Computed values

crystal, space group, system, functional, result, lab value
2H-WTe2, P63/mmc, -0.75% uniaxial strain along [1-100], GW (G₀W₀@LDA), computed band gap 1.14 eV, "WTe2 (1T' monolayer, Pmn21): band gap 0.06 eV (monolayer, film, ARPES)"
cadmium antimonide (CdSb), P6_3mc, -, PBE, crystal density 5.870 g/cm³; average distance from each atom to its closest neighbor 2.792 Å; unit-cell parameter a 4.214 Å; c-axis lattice parameter 8.616 Å; minimum nearest-neighbour distance for Cd 2.792 Å, CdSb (Pbca): density 6.66 g/cm³
InNbO2S2, P2_1, -1.6% biaxial strain parallel to (001), HSE06@PBE, computed lowest direct bandgap 2.903 eV, -
B3N2P, Amm2, -, HSE06@PBE, computed band gap 1.50 eV, -
CaHBr, P63/mmc, -, WC, computed band gap 3.18 eV, -
B2 iron monoaluminide, -, uniaxial [001] strain of -2%, PBEsol, magnetic moment per atom 0.35 μB/atom, -
PbSi2, C2/m, -, PBE, atomic volume 26.5 A^3/atom, -
In3AlSbAs3, P3m1, -, MS2, atomic volume 28.2 A^3/atom, -
SiSn, P6_3mc, -, PET-MAD-S 1.6 (machine-learned potential), atomic volume 27.4 A^3/atom, -
Si4GeSn3, Cm, -, LDA, enthalpy of formation 0.17 eV/atom, -
WMo3S8, P-6m2, -, PET-OMat-S+D3(BJ) (machine-learned potential), lowest ω_opt(Γ) (< 0 if imaginary) 17.74 cm^-1, -
ScGe2TaS6, Fm-3m, -, PBEsol, density of states N(E) averaged over approximately E_F ± 0.2 eV 0.348 states/eV per atom, -
Ag2In3, P-3m1, -, PBEsol, computed band gap 0.00 eV, -
hafnium monosilicide (HfSi), Cmcm, -, r²SCAN+rVV10, computed band gap 0.00 eV, -
BaTeF6, Fdd2, uniaxial [010] strain of +2%, r2SCAN, computed lowest direct bandgap 6.024 eV, -
Y2Ti2O3S3, P-4m2, -, PBE, density of states N(E) averaged over approximately E_F ± 0.2 eV 0.502 states/eV per atom; spin polarization near the Fermi level -11.99 %; largest on-site spin moment 0.259 μB, -